At the PBEsol level, SrAl2TiO6 (P4/mmm) shows an E$_{form}$ of -2.75 eV/atom.
According to PBE+D3(BJ), W2SSe3 (P3m1) (-1.5% uniaxial strain along [1-100]) has an a-axis lattice constant of 3.213 Å, a c-axis length of 12.65 Å, a mass per unit volume of 9.262 g/cm^3, an average nearest-neighbor distance ⟨d$_{NN}$⟩ of 2.483 Å, a minimum distance from S to its nearest neighbors of 2.408 Å and a longest center-to-vertex distance in the S coordination polyhedron of 2.419 Å.
According to PBEsol, Li2MgMnPd4 (R-3m) has a total magnetic moment per atom of 0.56 Bohr magnetons per atom.
As measured, S2W (P63/mmc) has a highest zone-centre phonon of 438 cm⁻¹ (at 300 K, by infrared reflectance, on a pressed pellet). At the r2SCAN+rVV10 level, S$_{2}$W (P6$_{3}$/mmc) (+4.5% axial strain in the [1$\bar{1}$00] direction) (remark: without LO-TO splitting) shows a highest phonon wavenumber at q = 0 (without LO–TO splitting) of 433 1/cm.
According to PBE, FHg$_{2}$ (P$\bar{3}$m1) has a cell volume per atom of 20.4 Å^3/atom.
According to PET-OMAD-S (machine-learned potential), AlCu (P4/mmm) (+2% biaxial strain in the (110) plane, other dimensions held) (remark: doubtful: it relaxed to a cell whose proportions differ from the given one's by over 8%) has a lowest ω$_{opt}$(Γ) (< 0 if imaginary) of 191.8 1/cm.
According to MACE-MPA-0 (machine-learned potential), Co$_{6}$Ge$_{3}$HfSi$_{3}$ (P$\bar{6}$m2) (remark: without LO-TO splitting) has a highest phonon wavenumber at q = 0 (without LO–TO splitting) of 405 1/cm.
At the PBEsol level, a nanosheet of Cl$_{2}$PSbSn$_{2}$ shows a hole eff. mass (directional harmonic avg.) of 0.155 m₀.
According to PBEsol, PdPtV$_{6}$ (Pm$\bar{3}$) has a lowest ω$_{opt}$(Γ) (< 0 if imaginary) of 94.19 1/cm.
At the PET-OMat-S (machine-learned potential) level, AlRh (P6$_{3}$/mmc) shows a cell volume per atom of 14.2 Å^3/atom.
At the PBE+D3(BJ) level, MoReS$_{8}$W$_{2}$ (Imm2) (-1.2% axial strain in the [100] direction) shows an a-axis lattice constant of 3.100 Å, a b-axis length of 24.27 Å, a c-axis length of 5.475 Å, a mass per unit volume of 7.307 g/cm^3, an average nearest-neighbor distance ⟨d$_{NN}$⟩ of 2.393 Å and a minimum distance from W to its nearest neighbors of 2.399 Å.
At the PBE0@PBE level, In$_{2}$SSe (P$\bar{6}$m2) shows a calculated direct gap E$_{g}$,dir of 1.736 eV.